Simulation summary

- Si5C (#187): r2SCAN meta-GGA density of states within about 0.4 eV of the Fermi level 0.106 states/eV per atom
- Sc4Zr (#87): r2SCAN meta-GGA resistivity from phonons at 300 K (in the basal plane) 119.6 μΩ cm, resistivity from phonons at 300 K (along c) 84.78 μΩ cm, electron-phonon coupling constant λ 0.552, electrons' mean free path at 300 K 1.974 nm
- AgZn2AlS4 (I-42m): r2SCAN meta-GGA mean electron effective mass 0.22 m_e
- Nb6C2ON3 (#8), (001)-plane biaxial strain: +2.4%, cell clamped out of plane: SevenNet-l3i5 (machine-learned potential) (remark: without LO-TO splitting) highest zone-center phonon frequency 639 cm-1
- Zr2Pd2LiAg (#38): WC computed band gap 0.0 eV
- BSiPN4 (#146): r2SCAN meta-GGA lowest optical phonon at the zone centre (negative if imaginary) 199.2 cm⁻¹, mean electronic relative permittivity 3.555, long-wavelength refractive index (mean over directions) 1.885, birefringence (extraordinary less ordinary index) -0.017
- AgInGa4S4Se4 (#111), +1.5% [110]/[001] shear strain: HSE06 hybrid DFT mean distance to the nearest neighbour 2.400 Å, shortest distance from In to its first shell of neighbours 2.474 Å, longest distance from In to its first shell of neighbours 2.479 Å
- Fe3Ge (Fm-3m), +1.2% uniaxial strain along [111]: PBEsol+DMFT computed band gap 0.0 eV
- PbZn3Se2Te2 (#160): HSEsol computed smallest direct gap 1.476 eV, hole mass (harmonic mean over directions) 0.393 m_e
- In4PAs2Sb (#25): PET-MAD-S 1.6 (machine-learned potential) volume 29 Å³/atom
- Mg2ZnAsClI2 (#6): DFT (PBEsol) elastic Debye temperature 153.4 K
- LuVO4 (#63): r2SCAN meta-GGA density 5.614 g/cm³, mean distance to the nearest neighbour 1.785 Å, lattice constant a 5.764 Å, lattice constant b 8.594 Å, lattice constant c 6.925 Å, mean distance from the Lu site to its 6 nearest neighbours 2.225 Å; vs expt.: LuVO4 (zircon type, I41/amd): density = 6.23 g/cm³
- NiSi2 (#58): DFT-LDA density of states within about 0.4 eV of the Fermi level 0.322 states/eV per atom
- LiAg2NbSe2S2 (#3): r2SCAN meta-GGA formation energy -0.8 eV/atom
- CoSiSO2 (#26), at 4 GPa: rVV10 net magnetic moment 0.2 μB/atom
- GaAl3N4 (#215), -0.75% equibiaxial strain in (001): vdW-DF2 energy relative to the unstrained cell 1.170 meV/atom, mean in-plane stress, positive in tension -2.133 GPa
- Mg3ZnO4 (#12), at 6 GPa: HSEsol computed smallest direct gap 5.827 eV
- LaSc2RhZn2 (I4mm): r2SCAN meta-GGA density of states within about 0.4 eV of the Fermi level 0.745 states/eV per atom, highest zone-centre vibration of the computed cell 244.2 cm⁻¹
- B19 TiPt, +2% equibiaxial strain in (001): MACE-MPA-0 (machine-learned potential) volume 16 Å³/atom; vs expt.: unstrained TiPt (Pm-3m): volume = 16.26 Å³/atom (diffraction)
- Sc2InN3 (#164): r2SCAN meta-GGA volume 12 Å³/atom
- In3AlP4 (I-42m): DD-RSH-CAM computed smallest direct gap 1.955 eV; vs expt.: In3AlP4 (alloy, P63mc): band gap = 2.05 eV (nanostructure, 300 K, cathodoluminescence)
- K3Ta2BiO9 (#164), +2.25% equibiaxial strain in (0001): r2SCAN meta-GGA volume 14 Å³/atom
- MgCdSe2 (P4/mmm): r2SCAN meta-GGA density 5.582 g/cm³, mean distance to the nearest neighbour 2.797 Å, lattice constant a 3.956 Å, lattice constant c 5.602 Å, mean distance from the Mg site to its 6 nearest neighbours 2.798 Å
- TaH (#66): r2SCAN meta-GGA bulk modulus 216 GPa
- Sr8RuIr3 (#221): rVV10 volume 32 Å³/atom
- GaAlTeS (P3m1), -0.8% biaxial strain in the (0001) plane: HSE06+D3(BJ) computed smallest direct gap 1.619 eV
- LiHClBr (#8): DFT-LDA volume 19 Å³/atom
- Mg2HgI6 (C2/m): DSH computed smallest direct gap 3.095 eV
- FrAg4Br5 (Immm): PET-MAD-S 1.6 (machine-learned potential) (remark: without LO-TO splitting) highest zone-center phonon frequency 152 cm-1
- Ti5Ru (#65), under uniaxial strain of +2% in the [100] direction: CHGNet 0.3.0 (machine-learned potential) (remark: doubtful: it relaxed to a cell whose proportions differ from the given one's by over 8%; without LO-TO splitting) highest zone-center phonon frequency 193 cm-1
- L10 NiPd (#123): DFT-LDA (remark: doubtful: the run may have ended in a false, metastable or unconverged electronic or spin state) net magnetic moment 0.0 μB/atom
- PtTe (#63): r2SCAN meta-GGA lattice constant a 5.390 Å, lattice constant b 7.600 Å, lattice constant c 4.355 Å, density 12.01 g/cm³, mean distance to the nearest neighbour 2.641 Å